First-principles data

- RuCo2Cu (Cm), +3% biaxial strain in the (100) plane, other dimensions held: DFT (PBEsol) total magnetic moment per atom 0.94 μB/atom
- V₂TaNbO₈ (#12): MS2 total magnetic moment per atom 0.33 μB/atom
- FeRhPd₂ (#225): rSCAN total magnetic moment per atom 1.07 μB/atom
- FeCoO₄, two-dimensional structure, isotropic in-plane strain of +3%: PBE+U total magnetic moment per atom 0.83 μB/atom
- NaAuCo₂O₃ (#19): DFT (r2SCAN) total magnetic moment per atom 0.00 μB/atom
- ilmenite-type manganese metagermanate: hybrid DFT (HSE06) total magnetic moment per atom 0.00 μB/atom
- Ca₂FeNbO₆ (#123): DFT-LDA (remark: doubtful) total magnetic moment per atom 0.23 μB/atom
- CoFe (#12): DFT (r2SCAN) total magnetic moment per atom 2.30 μB/atom; vs lab value: Fe0.5Co0.5 (Pm-3m): saturation moment per atom 2.42 μB (magnetization)